## TlKTe₅ (space group Cm), substitutional Hg on the Tl site, 1 in 4
r2SCAN results
lattice parameter along the a axis: 10.94 Å
unit cell dimension b: 9.115 Å
c: 5.613 Å
mean distance between the dopant and its 9 nearest neighbours: 3.570 Å
per-atom volume change ΔV/V_0: -1.534 %

## Co5Ge3 (space group P63/mcm), Zn substituting for Ge, 1 in 12
r2SCAN results
lattice parameter along the a axis: 6.877 Å
c: 4.743 Å
mean distance between the dopant and its 9 nearest neighbours: 2.513 Å
per-atom volume change ΔV/V_0: -0.192 %

## Cu₄Ag₃ (space group I4/mmm), substitutional Cd on the Ag site (12-fold site), 1 in 15
r2SCAN results
lattice parameter along the a axis: 2.845 Å
c: 24.28 Å
mean distance between the dopant and its 12 nearest neighbours: 2.915 Å
per-atom volume change ΔV/V_0: 0.470 %

## Nb3Ir (space group Pm-3n), Lu substituting for Ir, 12.5% Lu
r2SCAN results
lattice parameter along the a axis: 5.178 Å
mean distance between the dopant and its 12 nearest neighbours: 2.960 Å
per-atom volume change ΔV/V_0: 1.686 %

## dititanium carbide (Ti₂C) (space group I4₁/amd), substitutional Cu on the Ti site, 1 in 16
PBEsol results
lattice parameter along the a axis: 6.021 Å
c: 8.490 Å
mean distance between the dopant and its 3 nearest neighbours: 2.089 Å
per-atom volume change ΔV/V_0: -1.478 %

## Bi₂CaLi₂Na₂ (space group R3̄m)
HSE06 results
lattice parameter along the a axis: 4.943 Å
c: 26.34 Å
ρ_calc: 4.629 g/cm³
mean nearest-neighbor separation: 3.050 Å
minimum interatomic distance: 2.860 Å

## hafnium dioxide (HfO₂) (space group P4₂/nmc), substitutional Re on the Hf site, 1 in 16
HSE06 results
lattice parameter along the a axis: 3.571 Å
c: 5.144 Å
mean distance between the dopant and its 4 nearest neighbours: 1.996 Å
per-atom volume change ΔV/V_0: -1.090 %

## Ti2PdCu2 (space group P4/nmm)
r2SCAN results
lattice parameter along the a axis: 3.187 Å
c: 13.97 Å
ρ_calc: 7.711 g/cm³
mean nearest-neighbor separation: 2.607 Å
minimum interatomic distance: 2.552 Å

## Al8As7Sb (space group Cm), Ge substituting for Al (site 5 of 8), 1 in 16
r2SCAN results
lattice parameter along the a axis: 13.48 Å
unit cell dimension b: 4.078 Å
c: 14.08 Å
mean distance between the dopant and its 4 nearest neighbours: 2.558 Å
per-atom volume change ΔV/V_0: 0.731 %

## YAgIn5 (space group P4/mmm), Cd substituting for In (12-fold site), 1 in 20
r2SCAN results
lattice parameter along the a axis: 4.822 Å
c: 7.362 Å
mean distance between the dopant and its 12 nearest neighbours: 3.258 Å
per-atom volume change ΔV/V_0: -0.551 %

## PrTeCl (space group P4/nmm)
PBEsol results
lattice parameter along the a axis: 4.399 Å
c: 8.119 Å
ρ_calc: 6.424 g/cm³
mean nearest-neighbor separation: 3.029 Å
minimum interatomic distance: 2.927 Å

## TlAgO₂ (space group R3̄m)
r2SCAN results
lattice parameter along the a axis: 3.427 Å
c: 19.20 Å
ρ_calc: 8.782 g/cm³
mean nearest-neighbor separation: 2.123 Å
minimum interatomic distance: 2.071 Å
experiment: a = 3.568, c = 18.818 Å (3-layer polytype, powder)

## Nb3In (space group Pm-3n)
r2SCAN results
lattice parameter along the a axis: 5.307 Å
ρ_calc: 8.742 g/cm³
mean nearest-neighbor separation: 2.732 Å
average distance from In to its 12 nearest neighbors: 2.967 Å
experiment: a = 5.304 Å (annealed)

## ReZrS₄, atomically thin sheet
r2SCAN results
lattice parameter along the a axis: 6.778 Å
unit cell dimension b: 11.95 Å
vertical distance between the top and bottom atoms: 3.235 Å

## CuMg₇O₈ (space group P4/mmm)
r2SCAN results
lattice parameter along the a axis: 4.195 Å
c: 8.435 Å

## In₃AgPtIrY₃ (space group P3)
r2SCAN results
lattice parameter along the a axis: 7.725 Å
c: 3.814 Å